According to PET-OMat-S (machine-learned potential), Ti$_{6}$Nb$_{2}$VZn$_{3}$ in Cmmm (+1.2% isotropic strain within the (001) plane) has a mean atomic volume of 16.4 Å3/atom.

According to DFT-r2SCAN, ordered BaAgAs$_{0.5}$P$_{0.5}$ in P-6m2 has a mean atomic volume of 27.0 Å3/atom.

According to rVV10, TaWSe$_{3}$S in Pm (-0.75% isotropic strain within the (001) plane) has a mean atomic volume of 21.0 Å3/atom.

At the DFT-PBEsol level, VAg in P4/nmm shows a mean atomic volume of 14.9 Å3/atom.

At the DFT-r2SCAN level, Au$_{3}$AgBi$_{2}$ in I4/mmm shows a mean atomic volume of 24.0 Å3/atom.

According to DFT-PBEsol, Si-III has a mean atomic volume of 18.0 Å3/atom. In the lab, it shows a volume of 18.26 Å³/atom (diffraction).

According to r2SCAN+rVV10, Y$_{3}$RuNi$_{2}$ in P4/mmm has a mean atomic volume of 19.0 Å3/atom.

According to r2SCAN+D3(BJ), BiSeI in P6$_{3}$mc has a mean atomic volume of 34.8 Å3/atom. Measurements on BiSeI (Pnma) find a volume of 32.34 Å³/atom (293 K, diffraction).

According to DFT-PBEsol, Pt4AuCu in P4/mmm has a mean atomic volume of 14.7 Å3/atom.

According to MACE-MPA-0 (machine-learned potential), ordered CaSn$_{0.5}$Ge$_{0.5}$Se$_{2}$ in P2/m (-2.25% isotropic strain within the (001) plane) has a mean atomic volume of 25.9 Å3/atom.

At the EAM (force field) level, AuAgCu$_{2}$ in P4/mmm shows a mean atomic volume of 14.6 Å3/atom.

According to SevenNet-l3i5 (machine-learned potential), TaNbCo3Ag in R3m has a mean atomic volume of 14.3 Å3/atom.

According to SevenNet-l3i5 (machine-learned potential), Pd$_{2}$AgGa in P4/mmm has a mean atomic volume of 15.9 Å3/atom.

According to r2SCAN+rVV10, InHfZn in I4mm has a mean atomic volume of 19.0 Å3/atom.

At the DFT-PBEsol level, NaTaF$_{6}$ in Fm-3m shows a mean atomic volume of 18.5 Å3/atom.

According to PET-OMat-S (machine-learned potential), ordered Hg$_{0.75}$Cd$_{0.25}$Se in R3m has a mean atomic volume of 30.6 Å3/atom.

At the DFT-PBEsol level, hexagonal VB$_{2}$ (+3% uniaxial deformation along [0001]) shows a mean atomic volume of 7.8 Å3/atom. In the lab, unstrained VB2 (P6/mmm) shows a volume of 7.93 Å³/atom (295 K, diffraction).

At the PET-OMat-S (machine-learned potential) level, Ti$_{2}$MoAlC$_{2}$ in P6$_{3}$mc shows a mean atomic volume of 12.5 Å3/atom.

According to AM05, 4H-SiC (+1.5% isotropic strain within the (10-10) plane) has a mean atomic volume of 10.7 Å3/atom. Measurements on unstrained SiC (24-layer polytype, R3m) find a volume of 10.37 Å³/atom (diffraction).

At the DFT-HSE06 level, Pb$_{3}$Ge$_{5}$ in Amm2 shows a mean atomic volume of 29.4 Å3/atom.

At the DFT-PBEsol level, monoclinic Ag$_{2}$CO$_{3}$ (-1.5% isotropic strain within the (010) plane) shows a mean atomic volume of 12.1 Å3/atom. When unstrained Ag2CO3 (P21/m) is measured, the volume is 12.57 Å³/atom (diffraction).

At the N12 level, Cu2HgTiS4 in I-42m shows a mean atomic volume of 19.8 Å3/atom.

According to TPSSh, NaAgGa$_{2}$Te$_{4}$ in I-4 has a mean atomic volume of 32.8 Å3/atom.

At the PET-MAD-S 1.6 (machine-learned potential) level, Bi$_{2}$O$_{2}$Se in I4/mmm shows a mean atomic volume of 18.6 Å3/atom. In experiments on it, the volume is 18.49 Å³/atom (diffraction).